Crystal; Symmetry; System; Functional; Remark; Result; expt.
NiCuAl2; P4/mmm; -1% biaxial strain in the (100) plane; MACE-MPA-0 (machine-learned potential); -; "total energy per atom referenced to zero strain 0.867 meV atom⁻¹; average in-plane normal stress (+ tensile, − compressive) -1.067 GPa"; -
tetragonal WNbC₂; P4/mmm, #123; -; DFT (PBEsol); -; "C13 149.5 GPa; C33 782.6 GPa; C44 163.2 GPa; νH 0.258; polycrystalline longitudinal sound velocity 7.313 km/s; polycrystalline transverse sound velocity 4.178 km/s"; -
trigonal WSnS₃Te; P3m1, #156; -; MS2; -; DOS near EF (about ±0.2 eV) 0.549 states/eV per atom; -
hexagonal KSrCO₃F; P6̄m2, #187; uniaxial strain ε = +4.5% along [0001]; PBE+D3(BJ)-ATM; -; calculated E_gap 4.04 eV; unstrained KSrCO3F (P-6m2): optical gap 6.36 eV (single crystal, UV transmission cut-off wavelength)
tetragonal La₂TiScO₆; P4/mmm, #123; -; PET-OMat-S (machine-learned potential); without LO-TO splitting; highest-frequency Γ mode without LO–TO splitting 707 cm-1; -
tetragonal CuInV₂O₆; P4/mmm, #123; -; DFT (PBEsol); -; calculated E_gap 0.00 eV; -
rhombohedral MgO (magnesia); R3̄m, #166; +1.5% biaxial strain parallel to (0001), zero out-of-plane strain; DFT (PBEsol); -; "average nearest-neighbor distance ⟨dNN⟩ 2.126 Å; shortest O–neighbor distance in the first coordination shell 2.118 Å; first-shell O bond distance (max.) 2.170 Å"; -
hexagonal LaRu₃Si₂; P6/mmm, #191; -; DFT (LDA); -; mean atomic volume 16.0 Å3/atom; LaRu3Si2 (P63/m): volume 16.55 Å³/atom (diffraction)
hexagonal HfW₂MoS₈; P6̄m2, #187; -; PBE+D3(BJ); -; ΔHf -1.04 eV per atom; -
cubic SnTe₂ (tin ditelluride); Fd3̄m, #227; +3% biaxial strain parallel to (001), zero out-of-plane strain; PET-MAD-S 1.6 (machine-learned potential); -; "total energy per atom referenced to zero strain 10.22 meV atom⁻¹; average in-plane normal stress (+ tensile, − compressive) 1.517 GPa"; -
Mn2Ni4InSb; R-3m; -0.5% biaxial strain in the (0001) plane; PET-OMat-S (machine-learned potential); -; "total energy per atom referenced to zero strain 0.566 meV atom⁻¹; average in-plane normal stress (+ tensile, − compressive) -1.323 GPa"; -
rock salt hafnium monocarbide; -; -; DFT (PBEsol); without LO-TO splitting; highest-frequency Γ mode without LO–TO splitting 461 cm-1; -
SiCO4; P4/nbm; -; DFT (PBE); doubtful: the cell is unstable against strain in DFT; "C11 -140.9 GPa; C12 811.6 GPa; C13 96.29 GPa; C33 719.0 GPa; C44 86.36 GPa"; -
orthorhombic SiGe; Pnma, #62; uniaxial strain ε = +2% along [010]; PBE0; -; calculated Eg^dir 1.317 eV; -
orthorhombic AuGaF₄; Cmmm, #65; lattice parameters set to AuAlF₄ values; r²SCAN+D3(BJ); -; calculated Eg^dir 0.840 eV; -
orthorhombic Ge₃Si₅; Amm2, #38; uniaxial strain ε = -0.8% along [010]; GFN1-xTB (tight binding); -; calculated Eg^dir 0.306 eV; -
monoclinic VW₃Ge₂Si₆; Cm, #8; under biaxial strain of -2% in the (100) plane; DFT (PBE); -; calculated E_gap 0.00 eV; -
CsCl-type MgY; -; -; CHGNet 0.3.0 (machine-learned potential); -; "modulus of rigidity (Hill average) 8.92 GPa; VRH Young's modulus 25.18 GPa; C11 51.53 GPa; C12 45.09 GPa; C44 17.13 GPa; νH 0.411"; shear modulus 26.8 GPa (Voigt average from measured stiffnesses), C11 53.3 GPa, C12 36.4 GPa, C44 39 GPa
Ba3ZrTi2O9; Pmm2; at 8 GPa; RPBE; -; calculated Eg^dir 2.490 eV; -
orthorhombic CoCu₃Al₃; Imm2, #44; under biaxial strain of +0.75% in the (100) plane; DFT (PBE); -; DOS near EF (about ±0.2 eV) 0.386 states/eV per atom; -
monoclinic Ag₃SiP₇; P2₁/m, #11; -; PET-OMat-S (machine-learned potential); -; "modulus of rigidity (Hill average) 33.66 GPa; VRH Young's modulus 86.84 GPa; νH 0.290; polycrystalline longitudinal sound velocity 5.034 km/s; polycrystalline transverse sound velocity 2.738 km/s; ΘD (elastic) 340.1 K"; -
tetragonal Pb₂ScTe₃F; I4mm, #107; 3 GPa; DFT (PBE); -; mean atomic volume 30.6 Å3/atom; -
tetragonal BaCo₂PAs; I4mm, #107; -; SevenNet-0 (machine-learned potential); -; "modulus of rigidity (Hill average) 27.63 GPa; VRH Young's modulus 73.86 GPa; C11 129.7 GPa; C12 50.58 GPa; C13 61.82 GPa; C33 83.08 GPa"; -
moschelite (mercury(I) iodide); -; -; r²SCAN+D3(BJ); -; ΔHf -0.48 eV per atom; formation enthalpy -121.3 kJ/mol for Hg2I2 (298 K)
tetragonal MnCoNi₆; P4/mmm, #123; -3% strain along [110], no Poisson relaxation; DFT (PBEsol); -; calculated E_gap 0.00 eV; -
orthorhombic MnCoNi₂; Pmmm, #47; -4.5% strain along [001], no Poisson relaxation; DFT (PBE); -; "DOS near EF (about ±0.4 eV) 1.264 states/eV per atom; max. atomic spin moment ms 2.924 Bohr magnetons; tension-positive uniaxial stress -17.82 GPa"; -
Sr2GaTaO6; I4/m; -3% uniaxial strain along [001], other dimensions held; DFT (PBEsol); without LO-TO splitting; highest-frequency Γ mode without LO–TO splitting 888 cm-1; -
SrAl2TiO6; P4/mmm; -; DFT (r2SCAN); -; "density 4.831 g/cm3; average nearest-neighbor distance ⟨dNN⟩ 1.960 Å; unit cell dimension a 3.664 Å; lattice constant c 7.308 Å; mean Al-site bond distance (CN = 6) 1.838 Å"; -
WMoTe4; P-6m2; -0.8% uniaxial strain along [1-100]; vdW-DF-cx; -; "total energy per atom referenced to zero strain 0.776 meV atom⁻¹; tension-positive uniaxial stress -1.139 GPa"; -
orthorhombic PdIr₃GeSi; Pmma, #51; 12 GPa; DFT (r2SCAN); -; mean atomic volume 13.7 Å3/atom; -
orthorhombic AlIn₂N₃; Cmcm, #63; -; GLLB-SC; -; calculated E_gap 1.49 eV; -
cubic Mg₂Pb (magnesium plumbide); Fm3̄m, #225; uniaxial strain ε = +1% along [110]; DFT (PBE); without LO-TO splitting; highest-frequency Γ mode without LO–TO splitting 218 cm-1; -